{"formula": "orthorhombic chromium diantimonide", "sg": "Pnnm", "xc": "PBE0", "a [Å]": 6.181, "cell parameter along the b axis [Å]": 6.990, "unit cell dimension c [Å]": 3.258, "experiment": "a = 6.025, b = 6.871 Å (marcasite, X-ray diffraction, on the paper's own axes)"}
{"formula": "β-gallium oxide", "case": "at the r2SCAN geometry", "xc": "diffusion Monte Carlo", "cohesive energy (E_c) [eV/atom]": 5.20, "experiment": "cohesive energy = 4.9031 eV per atom (β, monoclinic, 0 K)"}
{"formula": "monoclinic NbS2Cl2", "sg": "C2/m", "xc": "rev-vdW-DF2", "cell volume per atom [Å³ per atom]": 21.6, "experiment": "volume = 21.90 Å³/atom (diffraction)"}
{"formula": "B1 tantalum carbide", "xc": "rVV10", "single-crystal elastic constant C33 [GPa]": 692, "single-crystal elastic constant C44 [GPa]": 167, "single-crystal elastic constant C66 [GPa]": 167, "experiment": "C44 = 190 GPa (B1, single crystal, neutron data)"}